Computed values

DFT (PBEsol) predicts that SiO2 in P6_222, #180 has a volume of 13.9 Å³/atom. In experiments on it, the volume is 13.23 Å³/atom (diffraction).
DFT (PBEsol) predicts that the Sb_{Ru} defect in RuO2 in I4_1/amd, #141 (10% Sb-doped) has an electronic DOS in a window of about ±0.4 eV centered on the Fermi energy of 0.614 states/eV per atom.
PET-MAD-S 1.6+D3(BJ) (machine-learned potential) gives In6Ga6As2PSb9 in P1, #1 a bulk modulus K of 50 GPa.
DFT (PBE) gives a FeNi2(110) slab in I4/mmm, #139 (film thickness 3.6 Å) a workfunction of 4.70 eV.
PET-OMAD-S+D3(BJ) (machine-learned potential) gives a zinc-blende AlN(110) slab (film thickness 7.8 Å) a surface energy σ of 2.85 J/m2.
EAM (force field) predicts that L12 PdCu3 has a volume of 12.7 Å³/atom. In the lab, PdCu3 (Pm-3m) shows a volume of 12.56 Å³/atom (diffraction).
optB88-vdW predicts that a (001) thin film of ordered PtGe0.5Si0.5 (ca. 7 Å thick, in the ordered crystal's own setting, outermost Ge sites occupied by Pb) has a workfunction of 4.54 eV.
r2SCAN meta-GGA gives a neutral Zn-on-Hg antisite (site 2 of 2) in CdHg2ZnTe4 in I-4 (32-atom cell, from the pure elements) a formation enthalpy of -0.61 eV.
RPBE+D3 predicts that a freestanding sheet of BiSb3Te6 in Pm, #6 (2-layer-thick film) has an EA of 4.23 eV.
r2SCAN+SOC gives the (10-10) surface of LaPtIn in P-62m (6.7 Å film) an electronic DOS in a window of about ±0.2 eV centered on the Fermi energy of 0.778 states/eV per atom.
HSE06 hybrid DFT gives the Nb_{Zr} defect (site 1 of 3) in ZrSiC2 in P3m1, #156 (16.7% Nb-doped) (remark: doubtful) a total spin magnetic moment of the cell of 0.937 μB.
DFT (PBEsol) predicts that a (110) film of Li2GaPTe (about 10 Å thick (on the ordered crystal's own axes), with Na for the outermost Li) (remark: doubtful) has an electronic DOS in a window of about ±0.2 eV centered on the Fermi energy of 0.130 states/eV per atom.
DFT (PBEsol) gives the neutral V_{Ti} defect in KLaTi2O6 in Amm2, #38 (40-atom simulation cell) an average outward displacement of the defect's nearest neighbors of 0.112 Å and a max. displacement of host atoms of 0.292 Å.
PBE0@PBE gives a tetragonal AgGaS2(110) slab (film thickness 18.0 Å) an EA of 3.81 eV.
MACE-MPA-0 (machine-learned potential) gives LaCuOS in P4/nmm a volume of 17.1 Å³/atom. Experiment gives LaCuOS (P4/nmm) a volume of 17.00 Å³/atom (diffraction).
DFT (PBE) gives the Al_{Ni} defect in PtNiSi2 in Pmn2_1, #31 (1 of 8 replaced) a unit-cell edge length a of 3.553 Å, a unit cell dimension b of 5.397 Å, a c-axis length of 5.903 Å, an average bond length at the dopant site (10 nearest neighbors) of 2.684 Å and a per-atom volume change ΔV/V0 of 1.903 %.